{"formula": "As₂Na₃Sc", "sg": "#65", "case": "at 8 GPa", "xc": "PBE", "theoretical band gap [eV]": 0.00}
{"formula": "cubic NZr", "case": "+4.5% biaxial strain in the (110) plane", "experimental value": "unstrained NZr (Fm-3m): band gap 0 eV (a metal, no gap)", "xc": "RPBE", "theoretical band gap [eV]": 0.00}